formula & symmetry & measured & functional & remark & magnetic moment [μB/atom] \\
\hline
Li4Mn3CrO8 & R-3m & - & r²SCAN+rVV10 & - & 0.56 \\
ThNI & P4/nmm & - & r²SCAN+D4 & - & 0.00 \\
PbBiO$_2$I & Pnma & - & r²SCAN+rVV10 & - & 0.00 \\
La$_2$NiMnO$_6$ & I4/m & La2NiMnO6 (cation-ordered double perovskite, P21/c): saturation moment per atom 0.45 μB (powder, 5 K, magnetometry) & r²SCAN+U & - & 0.50 \\
BaCo$_2$(AsO$_4$)$_2$ & R$\bar{3}$ & - & r²SCAN+U & the magnetic order is undecided & 0.46 \\
BeB$_2$O$_4$ & P$\bar{4}$2m & - & r2SCAN & - & 0.00 \\
PaUTc2 & Fm-3m & - & PBE & - & 0.41 \\
TlAuSe & Cmcm & - & PBEsol & - & 0.00 \\
Na$_2$CuInBr$_6$ & R3 & - & r²SCAN+rVV10 & - & 0.00 \\
Tl$_2$Cu$_3$Pd$_3$O$_8$ & C2/c & - & HSE06+D3 & - & 0.00 \\
Cs$_3$LaBr$_6$ & R3 & - & r²SCAN0 & - & 0.00 \\
V2B & I4/mcm & - & PBE & - & 0.00 \\
Gd$_2$Ni$_{17}$ & R$\bar{3}$m & Gd2Ni17 (P63/mmc): saturation moment per atom 0.463 μB & r2SCAN & - & 0.28 \\
Fe$_2$V$_4$O$_{13}$ & P2/m & - & r²SCAN+U & - & 0.00 \\
RbScF$_4$ & P2$_1$/m & - & r²SCAN+rVV10 & - & 0.00 \\
YMnSi & P4/nmm & - & r²SCAN+rVV10 & - & 0.00 \\